DFT results

When rhombohedral TlIBr2 (space group R-3m) is calculated with r²SCAN+rVV10, the net magnetic moment μ is 0.00 μ_B/atom.
When LaBe2 (space group P6/mmm) is calculated with r²SCAN+rVV10, the theoretical band gap is 0.00 eV.
We ran r²SCAN+rVV10 on monoclinic SrAs3 (space group C2/m) and found that its maximum phonon frequency ω_max at the Gamma point (no NAC) is 251 1/cm, its lowest optical phonon frequency is 50 1/cm and its vibrational frequency of strontium moving in phase with its own copies is 113 1/cm.
We ran HSE on rhombohedral PbTiO3 (space group R3m) and found that its theoretical band gap is 3.36 eV.
When cubic CsRbHfCl6 (space group F-43m) is calculated with r²SCAN, the shear modulus is 7 GPa and the Young modulus is 17 GPa.
When tetragonal PdAg5CdIn (space group P4/mmm) is calculated with r²SCAN, the net magnetic moment μ is 0.00 μ_B/atom.
When C15 LuRh2 (space group Fd-3m) is calculated with r²SCAN, the bandwidth of hyperbolic dispersion is 0.00 eV, the C*ab is 4, the CIELAB lightness is 83, the redness (a*) is 3, the b* value is 3 and the plasma energy (minimum over polarisation directions) is 3.84 eV.
When hexagonal ScPd2Be3 (space group P6/mmm) is calculated with r²SCAN, the E_form is -0.51 eV atom⁻¹.
When cubic YbO (space group Fm-3m) is calculated with r²SCAN+rVV10, the theoretical band gap is 0.00 eV. In the lab, YbO (Fm-3m) shows a band gap of 0.25 eV (film, optical absorption).
We ran r²SCAN+rVV10 on rhombohedral HgIn3Sb3Te (space group R3m) and found that its ρ is 6.18 g/cc, its E_compound − E_competing phases is 13 meV/atom, its cohesive energy is 2.62 eV atom⁻¹ and its density of states at the Fermi level is 0.00 per eV per atom.
We ran r²SCAN on CsF5 (space group Imm2) and found that its theoretical Kane parameter Ep for the transition across the lowest direct bandgap is 0.00 eV.
We ran r²SCAN on Mg2BeP2 (space group P3m1) and found that its mean atomic volume is 17.8 Å³ per atom.
When Li5Hg2Bi5 (space group P4mm) is calculated with GGA-PBE, the mean atomic volume is 24.5 Å³ per atom.
When orthorhombic NaLi3S2 (space group Pmc21) is calculated with r²SCAN+rVV10, the E_form is -1.42 eV atom⁻¹.
When orthorhombic Rb2S3 (space group Cmc21) is calculated with r²SCAN+rVV10, the pressure derivative of the average refractive index (dn/dP) is 50.26 10⁻³ per GPa, the maximum stress-optic coefficient is 28.4 per TPa, the maximum acousto-optical figure of merit n⁶p²/(ρv³) for longitudinal sound waves is 72.15 10⁻¹⁵ s³/kg and the maximum Brillouin figure of merit n⁷p²/(ρv) is 1280.9 10⁻⁹ m² s/kg.
When orthorhombic CuSeS (space group Pca21) is calculated with r²SCAN, the mean atomic volume is 17.7 Å³ per atom.